DFT results

1. LaPb2NbO6 (#38), -1.5% (001) biaxial strain: HSE06@PBE calculated min. direct gap 4.237 eV
2. KLiCu2Br6 (#119), under 1.5 GPa: r²SCAN calculated band gap Eg 0.00 eV
3. ScAlN2 (#12): GGA-PBE calculated band gap Eg 0.79 eV
4. Sc2InAlN4 (#123): PET-OMAD-S (machine-learned potential) formation energy from the elements -1.23 eV/atom
5. CoFe (#65): WC magnetization M 2.13 μB/atom [observed: CoFe (phase not stated): saturation moment per atom 2.4 μB (293 K)]
6. PbSnI4 (R-3m): r2SCAN+rVV10 calculated band gap Eg 2.20 eV
7. mohite (Cu2SnS3): GGA-PBE a 6.709 angstrom, unit-cell edge length b 11.62 angstrom, c 6.740 angstrom, crystal density 4.592 g cm⁻³, nearest-neighbor distance averaged over all atoms 2.337 angstrom, β (conventional cell) 109.7 degrees [observed: a = 6.65, b = 11.53, c = 6.66 Å (powder, on the paper's own axes), density 4.708 g/cm³ (monoclinic, single crystal, X-ray density)]
8. Au2S (#63): HSE06+D4 calculated band gap Eg 1.53 eV
9. Nb2C (#164), +0.8% (0001) biaxial strain: GGA-PBE lowest Γ-point phonon frequency excluding acoustic modes (imaginary reported as negative) 146.1 cm⁻¹
10. WSiC2 (#156), -2% (0001) biaxial strain: GGA-PBE average DOS within approximately ±0.2 eV of the Fermi level 0.410 states/eV per atom, total energy per atom referenced to zero strain 14.06 meV/atom, ⟨σ∥⟩ (tension positive) -9.995 GPa
11. Sc2GeSnO7 (#8): MACE-MPA-0 (machine-learned potential) (remark: without LO-TO splitting) highest phonon wavenumber at q = 0 (without LO–TO splitting) 879 cm⁻¹
12. Ga6N5As (#155), under 4.5 GPa: rev-vdW-DF2 calculated band gap Eg 0.27 eV